DFT results

Calculations on the (101) face of BeGa₂Te₄ (I4̄) with r²SCAN (remark: may be polar) yield a surface energy of 0.39 J/m².
With r2SCAN+rVV10, we obtain for Mg₂CdZn₂Te₅ (I4̄m2) a volume of 31.5 Å³ per atom.
With r²SCAN, we obtain for Ho4PtCd (F-43m) (remark: 4f moments left out) a net moment of 0.00 μB per atom.
With r2SCAN+rVV10, we obtain for the (043) face of pseudobrookite Ga₂TiO₅ a surface energy of 1.20 J/m².
Calculations on KGaTe₂ (I4̄2d) with HSE06+D3 yield a static permittivity of 10.2.
With r2SCAN+rVV10, we obtain for NaSb3O4Cl2 (Amm2) a bulk modulus of 63 GPa.
Calculations on SrPdPtAs₂ (P2₁/c) with r2SCAN+rVV10 yield a density of 9.07 g/cm³, an energy above competing phases of 77 meV/atom, a cohesive energy of 4.55 eV/atom and a states at Fermi level of 0.46 per eV per atom.
Calculations on the (011) face of Ca₇Tl₂AlO₂ (Amm2) with r2SCAN+rVV10 yield a surface energy of 0.96 J/m².
With r²SCAN, we obtain for Sc₂Ni₃ (I4/mmm) a net moment of 0.00 μB per atom.
Calculations on BaNb₂O₆ (C222₁) with r2SCAN, at 300 K with vibrations yield a volume at 300 K with vibrations by r2SCAN of 13.94 Å³ per atom. As measured, it has a volume of 13.76 Å³/atom (diffraction).
Calculations on CaGd2Te4 (P2/m) with r2SCAN+rVV10 yield an energy of formation of -1.71 eV per atom.
Calculations on CdZn3S4 (I-42m) (temperature: 300) with r2SCAN+rVV10 yield a lattice thermal conductivity along c at 300 K by the Boltzmann equation in r2SCAN of 12.04 W/(m K).